DFT results

Within PET-OMat-S (machine-learned potential), Al5CuIrNb (#156) is found to have an atomic volume of 15.8 A^3/atom.
Ti2Co4GeAl (P4/mmm) was studied in MACE-MPA-0 (machine-learned potential), where its atomic volume equals 12.3 A^3/atom.
Within DFT (PBEsol), Cu2Mg2Ba3As4 (#164) (uniaxially strained by -1% along [11-20]) is found to have an atomic volume of 25.0 A^3/atom.
Within DFT (PBEsol), InCuSc2O4 (P-6m2) is found to have an atomic volume of 13.4 A^3/atom.
ullmannite-type BiIrS (uniaxially strained by -1.2% along [001]) was studied in HSE06 hybrid DFT, where its atomic volume equals 19.2 A^3/atom.
Within r2SCAN meta-GGA, RhCo7 (#139) is found to have an atomic volume of 11.5 A^3/atom.
Within r2SCAN+D3(BJ), Ga2CdZnCu2S6 (#1) (-1.2% (001) biaxial strain) is found to have an atomic volume of 19.2 A^3/atom.
Hg5CdS2Se4 (#1) was studied in Stillinger-Weber (force field), where its atomic volume equals 27.0 A^3/atom.
Within DFT (PBEsol), Ti2InN (R3m) (-3% biaxial strain in the (11-20) plane) is found to have an atomic volume of 13.5 A^3/atom.
MgS (P3m1) was studied in DFT (PBEsol), where its atomic volume equals 22.6 A^3/atom. Experimentally, MgS (Fm-3m) has a volume of 17.61 Å³/atom (diffraction).
Within DFT-LDA, GeClBr (C2/m) (remark: doubtful: it relaxed to a cell whose proportions differ from the given one's by over 8%) is found to have an atomic volume of 25.6 A^3/atom.
Within r2SCAN+rVV10, C16H4F10N4 (#2) (P = 1 GPa) is found to have an atomic volume of 9.8 A^3/atom. As measured, C16H4F10N4 (P-1) at ambient pressure has a volume of 10.82 Å³/atom (100 K, diffraction).
Hf3PO (Cmcm) was studied in HISS, where its atomic volume equals 15.3 A^3/atom.
Nb4Ru5Ag (C2/m) was studied in DFT (PBEsol), where its atomic volume equals 15.4 A^3/atom.
Within rev-vdW-DF2, Mo2VReTe8 (Imm2) (+1% biaxial strain in the (010) plane) is found to have an atomic volume of 25.5 A^3/atom.
TiRuCoAl (Pmmm) was studied in r2SCAN meta-GGA, where its atomic volume equals 13.0 A^3/atom.
Within PET-OMat-S (machine-learned potential), In2Pt3 (#194) is found to have an atomic volume of 19.4 A^3/atom.
Within CHGNet 0.3.0 (machine-learned potential), Ti5CrMn6 (Immm) (at 10 GPa) is found to have an atomic volume of 12.3 A^3/atom.
Within PET-OMat-S (machine-learned potential), Cd2MgTe3 (#8) (Imm2-ordered) is found to have an atomic volume of 35.7 A^3/atom.
Ba2ZnAg3Sn4 (P-4m2) was studied in BEEF-vdW, where its atomic volume equals 28.0 A^3/atom.
Within r2SCAN meta-GGA, La4Au3Ag (Pmm2) is found to have an atomic volume of 28.0 A^3/atom.
Within MACE-MPA-0 (machine-learned potential), BiYLa2O4Te2 (#38) (uniaxially strained by -2% along [010]) is found to have an atomic volume of 21.1 A^3/atom.
Mg2GdAg (I4/mmm) was studied in LDA+U, where its atomic volume equals 20.5 A^3/atom.
Cd3Hg2Te5 (#160) was studied in r2SCAN meta-GGA, where its atomic volume equals 35.4 A^3/atom.